We ran r2SCAN+rVV10 on Gd6Zn23 (Fm-3m) and found that its net moment is 0.00 μB per atom.
We ran r2SCAN on orthorhombic Pd12PbBi3 (Pmm2) and found that its calculated band gap is 0.00 eV.
We ran r2SCAN on the (130) face of tetragonal Ba4Mg(CN2)4F2 (I-4) and found that its surface energy is 0.47 J/m².
We ran r2SCAN on the (001) face of orthorhombic HfMoGe (Pnma) and found that its work function is 4.35 eV.
When the (001) surface of Ta18AlGe11 (C2) is calculated with r2SCAN, the surface energy is 1.81 J/m².
We ran r2SCAN+rVV10 on orthorhombic Na2LiAlP2 (Ibam) and found that its binding energy of a hydrogen-like donor is 63.5 meV, its orbital radius of a hydrogen-like donor is 9.8 Å and its static permittivity that screens a point charge is 11.7.
We ran HSE06 on boron subarsenide (B6As) and found that its calculated least direct gap is 3.54 eV and its calculated band gap with spin-orbit coupling is 3.39 eV. When it is measured, the band gap is 3.2 eV. When B6As (R-3m) is measured, the smallest direct gap is 3.46 eV (film, room-temperature spectroscopic ellipsometry).
We ran r2SCAN on hexagonal PrPd3Au2 (P6/mmm) (remark: 4f moments left out) and found that its net moment is 0.00 μB per atom.
We ran r2SCAN on the (301) face of cubic SrRh4As12 (Im-3) and found that its surface energy is 0.88 J/m².
We ran HSE06 on tetragonal Hg2GeSiP4 (I-4) and found that its calculated band gap is 1.43 eV.
We ran r2SCAN on the (10-11) face of hexagonal MoN (molybdenum mononitride) (P6_3/mmc) and found that its work function is 4.55 eV. When MoN (phase not stated) is measured, the work function is 5.33 eV (capacitor top electrode material).
We ran r2SCAN on the (110) face of orthorhombic CsCuO2 (Cmcm) and found that its semilocal electron affinity is 2.06 eV and its semilocal ionisation energy is 3.41 eV.
We ran r2SCAN on cubic Hf2ReAg (Fm-3m) and found that its shear modulus is 59 GPa and its Young's modulus is 159 GPa.
We ran r2SCAN on the (110) face of cubic In2Ge2O7 (indium germanate) (Fd-3m) and found that its surface energy is 1.31 J/m².
When tetragonal Be15SnSi16As32 (I-4) is calculated with r2SCANh, the net moment is 0.00 μB per atom.
When monoclinic Cu2GeO3 (Cc) is calculated with the study of doping limits (r2SCAN, against HSE06's band edges), the n-type doping limit below the conduction-band bottom is 0.69 eV, the p-type doping limit above the valence-band top is -0.31 eV and the lower doping limit is -0.31 eV.
When Fe on Bi's site in SrBi2O4 (C2/m) is calculated with the study of a defect (r2SCAN+rVV10, along one configuration coordinate), the width of the defect's emission band at half its height, at 300 K is 0.56 eV and the defect's Huang-Rhys factor is 19.8.
We ran GW (G0W0@r2SCAN) on monoclinic Ba2SiSe4 (P2_1/m) (start: r²SCAN) and found that its calculated band gap is 4.01 eV.
We ran r2SCAN+rVV10 on the (10-2) face of monoclinic C6ON4 (P2_1/c) and found that its surface energy is 0.14 J/m².
When tetragonal Na2ThCl6 (P4_2/mnm) is calculated with r2SCAN, the depth of the self-trapped electron's level is 1.89 eV, the electron self-trapping energy is 0.92 eV and the self-trapping energy of an electron on a metal or metalloid is 0.92 eV.
When the (012) face of orthorhombic NaSrFeF6 (P2_12_12_1) is calculated with r2SCAN+U, the surface energy is 0.52 J/m².
When the (110) face of yttrium ruthenate pyrochlore is calculated with RPBE, the adsorption energy of H by RPBE is -1.29 eV, the adsorption energy of CH3 by RPBE is 0.07 eV and the adsorption energy of H less that of CH3 by RPBE is -1.36 eV.
We ran a search for surface states (r2SCAN+rVV10) on ZnGaPS (R3m) and found that its calculated reach of empty surface states into the gap is 0.20 eV, its calculated reach of filled surface states into the gap is 0.00 eV and its calculated part of the gap that surface states fill is 0.20 eV.
We ran HSE06 on orthorhombic AgInS2 (AIS) (Pna2_1) and found that its volume is 24.8 Å³ per atom. In the lab, AgInS2 (Pna21) shows a volume of 24.22 Å³/atom (diffraction).